1. In4AlP5 (Imm2): DFT (PBEsol) (remark: doubtful) static dielectric constant 13
2. Ta$_{4}$CN (I$\bar{4}$m2): r2SCAN meta-GGA (remark: doubtful) resistivity from phonons at 300 K (in the basal plane) 92.51 μΩ cm, resistivity from phonons at 300 K (along c) 176.3 μΩ cm, electron-phonon coupling constant λ 1.383, electrons' mean free path at 300 K 1.270 nm
3. strontium palladium hydride SrPdH$_{6}$ (R$\bar{3}$m), uniaxial ε_[0001] = -2.25%, ε$_{⊥}$ = 0: OFR2 energy relative to the unstrained cell 1.255 meV/atom, uniaxial stress, positive in tension -1.521 GPa
4. rubidium sodium hydride RbNa$_{2}$H$_{3}$ (Immm): PET-MAD-S 1.6 (machine-learned potential) volume 18 Å³/atom
5. GeO (P4/nmm): optB88-vdW highest zone-centre vibration of the computed cell 524.9 cm⁻¹
6. Hg$_{2}$ZnCdSe$_{3}$Te (Cm): r2SCAN meta-GGA formation energy -0.4 eV/atom
7. hexagonal VSi$_{2}$: DFT-LDA volume 12 Å³/atom; vs experiment: volume = 12.82 Å³/atom (diffraction)
8. Ti4SiCN2 (Pmm2): rev-vdW-DF2 (remark: doubtful: it includes the strain energy of another functional's geometry) formation energy -0.9 eV/atom
9. PbCd3Se2Te2 (Cm): HSE06 hybrid DFT volume 27 Å³/atom
10. bcc SF6 (Im-3m), at 2 GPa: HISS calculated smallest direct gap 10.84 eV
11. hafnium vanadium nickel germanide HfVNi$_{2}$Ge$_{4}$ (P4mm), at the lattice parameters of HfTiNi$_{2}$Ge$_{4}$: PBEsol+DMFT largest lasting moment of a d shell in the paramagnet 0.640 μB, largest instantaneous moment of a d shell 2.033 μB, mass enhancement of the quasiparticles 1.405
12. Be$_{4}$Se$_{3}$O (Amm2): DFT (PBEsol) formation energy -1.0 eV/atom
13. ordered CdS$_{0.5}$Te$_{0.5}$ (P$\bar{4}$m2), uniaxial ε_[100] = +3.6%, ε$_{⊥}$ = 0: B3LYP calculated smallest direct gap 1.413 eV
14. lithium thallium aluminum selenide Li$_{2}$TlAlSe$_{4}$ (I$\bar{4}$), -3% isotropic strain within the (001) plane: r2SCAN meta-GGA energy relative to the unstrained cell 5.520 meV/atom, mean in-plane stress, positive in tension -1.223 GPa
15. ordered AlP$_{0.25}$As$_{0.75}$ (P$\bar{4}$m2), +2% isotropic strain within the (001) plane: DFT (PBEsol) lowest optical phonon at the zone centre (negative if imaginary) 83.24 cm⁻¹, mean lattice thermal conductivity at 300 K 42.88 W/(m K), lattice thermal conductivity across the c axis at 300 K 47.43 W/(m K), lattice thermal conductivity along the c axis at 300 K 33.80 W/(m K), mean lattice thermal conductivity at 300 K with a single isotope of each element 42.88 W/(m K)
16. zinc antimonide ZnSb$_{2}$ (Immm): DFT-LDA (remark: doubtful: it includes the strain energy of another functional's geometry) formation energy 0.2 eV/atom
17. rubidium calcium thorium oxide Rb$_{2}$CaThO$_{4}$ (P2/m), +1.2% isotropic strain within the (010) plane: DFT (PBEsol) lowest optical phonon at the zone centre (negative if imaginary) 44.74 cm⁻¹, mean electronic relative permittivity 3.600, long-wavelength refractive index (mean over directions) 1.897
18. yttrium indium aluminum nitride YInAl$_{2}$N$_{4}$ (I$\bar{4}$): TPSS (remark: doubtful: it includes the strain energy of another functional's geometry) formation energy -1.0 eV/atom
19. Sr-Ca-Sn compound SrCaSn (F$\bar{4}$3m): r2SCAN meta-GGA density 3.465 g/cm³, mean distance to the nearest neighbour 3.372 Å, lattice constant a 7.788 Å, mean distance from the Sn site to its 8 nearest neighbours 3.372 Å
20. Sn$_{3}$Se$_{4}$Te$_{2}$ (P$\bar{3}$m1), at the lattice parameters of Pt$_{3}$Se$_{4}$Te$_{2}$: HSE06 hybrid DFT density of states within about 0.2 eV of the Fermi level 0.224 states/eV per atom
21. Ti$_{2}$As$_{3}$S (P4mm): revTPSS (remark: doubtful) density of states within about 0.2 eV of the Fermi level 0.326 states/eV per atom
22. ZrLi$_{2}$KCsTe$_{4}$ (P2): PET-OMAD-S (machine-learned potential) volume 35 Å³/atom
23. barium thorium fluoride BaThF$_{6}$ (Fm$\bar{3}$m): HSE06 hybrid DFT lowest optical phonon at the zone centre (negative if imaginary) 33.87 cm⁻¹
24. ScGaSe2O6F2 (Pm, No. 6): r²SCAN+D3(BJ)-ATM calculated band gap 3.7 eV
25. CaC2-type BaO$_{2}$, -1.5% isotropic strain within the (110) plane: DFT (PBEsol) volume 16 Å³/atom; vs experiment: unstrained BaO2 (I4/mmm): volume = 16.33 Å³/atom (diffraction)
26. Ti-Zn-Ga compound Ti$_{2}$ZnGa$_{3}$ (R$\bar{3}$m), at the lattice parameters of Zr$_{2}$ZnGa$_{3}$: r2SCAN meta-GGA resistivity times mean free path, ρλ (along c) 23.09 10⁻¹⁶ Ω m²
27. Sr-Ag-Sn compound Sr$_{2}$AgSn$_{3}$ (Cm): HSE06 hybrid DFT lowest optical phonon at the zone centre (negative if imaginary) 50.79 cm⁻¹
28. scandium tantalum oxide ScTaO$_{4}$ (C2/m): BLYP formation energy -3.5 eV/atom
29. cesium silver gold oxide Cs$_{6}$AgAuO$_{2}$ (P$\bar{6}$m2): DFT (PBEsol) mean electron effective mass 0.51 m_e
30. Zr-Pt-Pd compound Zr$_{6}$PtPd (Pm$\bar{3}$): DFT-LDA density of states within about 0.2 eV of the Fermi level 1.172 states/eV per atom
31. LiZn2ScSe4 (I-42m): HSE06 hybrid DFT volume 25 Å³/atom
32. magnesium cadmium zinc telluride Mg$_{2}$CdZn$_{2}$Te$_{5}$ (I$\bar{4}$m2): HSE06 hybrid DFT elastic constant C13 34.03 GPa, elastic constant C33 57.54 GPa, elastic constant C44 22.40 GPa, Poisson's ratio (Hill average) 0.319, longitudinal speed of sound in a polycrystal 3.649 km/s, transverse speed of sound in a polycrystal 1.883 km/s